Computed values

formula; symmetry; case; measured; functional; remark; result
InZnRhO4; Imma; -; -; r2SCAN; -; "orientationally averaged effective hole mass (harmonic average) 2.101 m_e; max. Γ phonon freq. (computed cell) 621.9 cm⁻¹"
HgP2; Pna2_1; -; -; PBEsol; -; calculated direct band gap 1.290 eV
rock-salt PbTe; Fm-3m; +1.2% uniaxial strain along [111]; -; GFN1-xTB (tight binding); -; "ΔE vs. the undeformed cell 0.581 meV atom⁻¹; uniaxial tensile stress (negative in compression) 0.499 GPa"
NiHfN2; I41/amd; -; -; r2SCAN+rVV10; "not the ground state; doubtful"; density of electronic states g(E) within roughly 0.2 eV on either side of the Fermi level 0.435 states/eV per atom
Be3CdTe4; Cm; -; -; PET-OMAD-S (machine-learned potential); -; cell volume per atom 25 Å³ per atom
NbW2Au3; P4/mmm; -; -; r2SCAN+SOC; -; density of electronic states g(E) within roughly 0.2 eV on either side of the Fermi level 0.796 states/eV per atom
BaCaZnSn; F-43m; -; -; PBEsol; -; B0 33 GPa
PbGe7; I-42m; -; -; PBEsol; -; "elastic stiffness c33 94.23 GPa; elastic stiffness c44 46.26 GPa; Poisson's ratio νH in the Hill approximation 0.238; longitudinal wave speed cL in a polycrystal 4.247 km s⁻¹; S-wave velocity of the polycrystalline material 2.489 km s⁻¹; ΘD (elastic) 281.8 K"
delafossite LaCuO2; -; -; -; HSE06; -; calculated energy gap 4.0 eV
Li2TaBiO6; R3; (0001) plane strained biaxially by +1%; -; MACE-MPA-0 (machine-learned potential); -; "ΔE vs. the undeformed cell 1.332 meV atom⁻¹; average in-plane normal stress (+ tensile, − compressive) 1.813 GPa"
Cr3Si-type Zr3Hg; -; -; volume 21.48 Å³/atom (diffraction); PBEsol; -; cell volume per atom 21 Å³ per atom
Rb2Ga2SiGe; Amm2; -; -; GW (G₀W₀@r2SCAN); -; calculated energy gap 0.2 eV